GFN1-xTB (tight binding) predicts that Al4PAs3 in I-42m has an average volume per atom of 22 Å³/atom. rev-vdW-DF2 gives Ge2BiSbTe5 in R3m (+0.8% biaxial strain in the (0001) plane) an a of 4.294 Å, a c lattice constant of 53.26 Å, a density of 6.527 g/cc, an average nearest-neighbor distance ⟨d_NN⟩ of 2.981 Å, a shortest Bi nearest-neighbour distance of 3.090 Å and a maximum first-shell Bi–neighbour separation r_max of 3.214 Å. HSEsol gives Tl2TiF6 in P-3m1 a theoretical E_g (direct) of 5.403 eV. LDA gives HfSSe in P3m1 (P3m1 order with 25% unlike pairs) (remark: doubtful: it includes the strain energy of another functional's geometry) an E_f of -1.5 eV atom⁻¹. Measurements on CuY (Pm-3m) find a C11 of 113.4 GPa (300 K, experiment quoted from Morris et al. 2004) and a C12 of 48.4 GPa (300 K, experiment quoted from Morris et al. 2004). PBE predicts that CuY in Pm-3m has a density of electronic states g(E) within roughly 0.2 eV on either side of the Fermi level of 0.589 states/eV per atom, a mean magnitude of the group velocity on the Fermi surface of 5.804 10⁵ m/s, a Hill shear modulus of 33.69 GPa, a VRH-averaged elastic modulus E of 87.11 GPa, an elastic stiffness constant C11 of 110.4 GPa and an elastic stiffness constant C12 of 49.90 GPa. PET-MAD-S 1.6 (machine-learned potential) predicts that MgGePb2N4 in I-4 has a Hill shear modulus of 23.51 GPa, a VRH-averaged elastic modulus E of 65.53 GPa, an elastic stiffness constant C11 of 183.9 GPa, an elastic stiffness constant C12 of 91.30 GPa, an elastic stiffness constant C13 of 99.30 GPa and an elastic stiffness constant C33 of 91.94 GPa. PET-MAD-S 1.6 (machine-learned potential) predicts that HfGeZr2S8 in C222 has an E_f of -1.3 eV atom⁻¹. PBEsol predicts that GaAlN2 in Pmc2_1 (-2% uniaxial strain along [010]) has an average volume per atom of 11 Å³/atom. In experiments on Ba0.5Sr0.5TiO3 (alloy, Pm-3m), the optical gap is 3.05 eV (film, spin-coated at 5500 rpm on Si(100), annealed 850 C, reflectance Tauc plot). HSE06 predicts that BST50 (BaSrTi2O6) in Pm (+3% uniaxial strain along [100]) has a theoretical bandgap of 3.4 eV. MACE-MPA-0 (machine-learned potential) gives Sn3SSe2 in P-3m1 (at 3 GPa) an average volume per atom of 25 Å³/atom. PBEsol predicts that Ba3Hf2Te7 in I4/mmm has an average volume per atom of 36 Å³/atom. PBE gives MnFe2Pt in Pmm2 (+3% uniaxial strain along [010], other dimensions held) a density of electronic states g(E) within roughly 0.2 eV on either side of the Fermi level of 0.787 states/eV per atom, a spin polarization P close to the Fermi level of -36.22 %, a largest local spin magnetic moment μ_spin of 3.474 μ_B, an energy difference ΔE with respect to the unstrained lattice of 7.962 meV atom⁻¹ and a uniaxial tensile stress (negative in compression) of 6.504 GPa.